{"compound": "Ga₅Ge₃", "space_group": "#5", "method": "r2SCAN meta-GGA", "volume [Å³/atom]": 21}
{"compound": "SnSb₂O₇", "space_group": "#65", "method": "r2SCAN+rVV10", "volume [Å³/atom]": 14}
{"compound": "Nb2Fe", "space_group": "Cmmm", "method": "r2SCAN meta-GGA", "volume [Å³/atom]": 16}
{"compound": "Au₂MgS₂", "space_group": "#21", "method": "r2SCAN+rVV10", "volume [Å³/atom]": 22}
{"compound": "ZnNiFeScO5", "space_group": "P3m1", "method": "r2SCAN+U", "volume [Å³/atom]": 11}
{"compound": "NiIn3O6", "space_group": "Ibca", "method": "r2SCAN+U", "volume [Å³/atom]": 12}
{"compound": "IrZn2Sb", "space_group": "Cmc21", "method": "r2SCAN+rVV10", "volume [Å³/atom]": 17}
{"compound": "Al₂Ga₂ZnAs₄S", "space_group": "#160", "method": "HSE06 hybrid DFT", "volume [Å³/atom]": 22}
{"compound": "GaThSi", "space_group": "#115", "method": "r2SCAN meta-GGA", "volume [Å³/atom]": 21}
{"compound": "cubic perovskite NiKF₃", "method": "HSE06 hybrid DFT", "volume [Å³/atom]": 13}
{"compound": "VAuCuO₅", "space_group": "#67", "method": "r2SCAN+U", "volume [Å³/atom]": 14}
{"compound": "RuBaI₆", "space_group": "#2", "method": "r2SCAN+rVV10", "volume [Å³/atom]": 39}
{"compound": "TiPd₂PbO₅", "space_group": "#14", "method": "r2SCAN meta-GGA", "volume [Å³/atom]": 13}
{"compound": "SnHgBaTe₄", "space_group": "#125", "method": "r2SCAN+rVV10", "volume [Å³/atom]": 38}
{"compound": "HgC₆As", "space_group": "#143", "method": "r2SCAN+rVV10", "volume [Å³/atom]": 13}
{"compound": "AlNbMoO7", "space_group": "P21", "method": "r2SCAN+rVV10", "volume [Å³/atom]": 11}
{"compound": "ScAg3Sb2", "space_group": "P4mm", "method": "r2SCAN+rVV10", "volume [Å³/atom]": 22}
{"compound": "ZrTa3B6", "space_group": "Amm2", "method": "r2SCAN meta-GGA", "volume [Å³/atom]": 10}
{"compound": "ZnGaCN₃", "space_group": "#156", "method": "r2SCAN+rVV10", "volume [Å³/atom]": 12}
{"compound": "Ni2AlZr2N5", "space_group": "Pc", "method": "r2SCAN meta-GGA", "volume [Å³/atom]": 11}
{"compound": "BeAlBO4", "space_group": "Pnma", "method": "r2SCAN meta-GGA", "volume [Å³/atom]": 7}
{"compound": "Ta5N3", "space_group": "P31m", "method": "r2SCAN meta-GGA", "volume [Å³/atom]": 13}
{"compound": "MgSi₂O₅", "space_group": "#59", "method": "HSE06 hybrid DFT", "volume [Å³/atom]": 9}
{"compound": "Fe₂MnO₄", "space_group": "#156", "method": "r2SCAN+U+rVV10", "volume [Å³/atom]": 12, "lab value": "Fe2MnO4 (Fd-3m): volume = 10.96 Å³/atom (diffraction)"}